Simulation summary

Compound & Space group & System & Functional & Remark & net spin moment [μB/atom] & experiment \\
\hline
YNiGe & P6$_3$/mmc & in the unit cell of YNiSi & PBEsol & - & 0.00 & - \\
PtNi2Pb & I-4m2 & on the lattice of PtNi2Ga & LDA & - & 0.00 & - \\
AgMn2AlO4 & I-42m & - & PBEsol+SOC & not the ground state & 1.25 & - \\
ZrTiRu$_2$N$_4$ & Pmmm & - & r2SCAN & - & 0.11 & - \\
Hf$_2$CrN$_3$ & Immm & - & BLYP+SOC & - & 0.37 & - \\
Nb$_2$Co$_5$Ni & Cmmm & - & r2SCAN & - & 0.62 & - \\
ordered Mo$_{0.5}$W$_{0.5}$Fe$_4$ & Cmmm & - & LDA (VWN) & - & 1.70 & - \\
WRe3S6Te2 & P3m1 & - & optB86b-vdW & - & 0.05 & - \\
full-Heusler TiCo$_2$Ga & - & (001) in-plane biaxial strain of +4.5% & HSE06 & doubtful & 0.44 & unstrained TiCo2Ga (Fm-3m): saturation moment per atom = 0.1875 μB \\
CoNi2Ge3 & P4/mmm & - & LDA & - & 0.05 & - \\
FeIr2Al3 & P4/mmm & - & r2SCAN & - & 0.02 & - \\
NiRu & Pm$\bar{3}$m & in the unit cell of NiMn & r²SCAN+rVV10 & - & 0.00 & - \\
MnGa & Cmcm & shear strain of +2.4% between the [100] and [010] directions & PBEsol & - & 1.23 & - \\
CdMn$_2$NAs & Cmcm & - & r2SCAN & doubtful: it relaxed to a cell whose proportions differ from the given one's by over 8% & 0.00 & - \\
LaPdMnGe$_2$ & I$\bar{4}$m2 & (110) in-plane biaxial strain of +2% & HSE06 & - & 0.90 & - \\
GdSeF & P4/nmm & - & r²SCAN+SOC & - & 2.33 & - \\